Calculated properties

Crystal	Symmetry	Method	Formation energy per atom [eV atom⁻¹]	experiment
Y3NTe3	P2_1/c	r2SCAN+rVV10	-1.79	-
HfZnGe2	P4/nmm	r2SCAN	-0.35	-
Ba3FeSbO7	Cmcm	r2SCAN	-2.46	-
lanthanum cobaltite	C2/c	r2SCAN+U	-2.54	LaCoO3 (R-3c): formation enthalpy = -1232 kJ/mol (powder, 298.15 K, acid solution calorimetry)
Sc4Al2O9	P2_1/c	r2SCAN	-3.59	-
Ba2Sc2O5	Pbam	r2SCAN	-3.42	-
Mn2Pd9Bi	P4/mmm	r2SCAN	-0.32	-
CsLu4F13	Cm	r2SCAN0	-4.32	-
Ti5Ga3	P6_3/mcm	r2SCAN	-0.48	-
Sr3Bi2O6	I4/mmm	r2SCAN	-2.11	-
SrCeN2	R-3m	r2SCAN	-1.40	-
Fe7Ti5O18	P1	r2SCAN+U	-2.43	-
Pb4Hf3TeO13	R3m	r2SCAN	-2.36	-
SrGa2Ge2O8	P21/c	r2SCAN+rVV10	-2.24	-
Sc4Ni3Si	Amm2	r2SCAN	-0.54	-
AgCuZnGeTe4	I-4	r2SCAN+rVV10	-0.20	-
Ba5OS4	R-3m	r2SCAN	-2.44	-
Sc3Sn	P6_3/mmc	r2SCAN	-0.51	-
ilmenite-type magnesium metastannate	-	HSE06	-2.13	-
SrAsF5	Pbcm	r2SCAN	-3.09	-
MoMnAs2	P21/m	r2SCAN	-0.37	-
La4MgMo2O12	P-1	r2SCAN+U	-3.12	-
MoAlB MAB phase	Cmcm	r2SCAN	-0.48	formation enthalpy = -132 kJ/mol, or -0.456 eV/atom (layered orthorhombic MoAlB, ceramic, 298 K, thermal analysis and calorimetry with literature data for MoB and Al)
Sc4NiAu3	P4/mmm	r2SCAN	-0.75	-
inverse trirutile V2WO6	-	r2SCAN	-2.54	-
inverse Heusler Fe2CoGe	-	r2SCAN	-0.09	-
Cd8Se7S	F-43m	r2SCAN+rVV10	-0.73	-
Li4Ca2MgSi2N6	C2/m	r2SCAN	-1.14	-
germanium ditelluride	I-42d	r2SCAN+rVV10	-0.02	-
LiMo8O12(PO4)8	P-1	r2SCAN+U	-2.17	-
NaSrPO4	P6_1	r2SCAN	-2.83	-
Ti2Re	I4/mmm	PBEsol	-0.27	-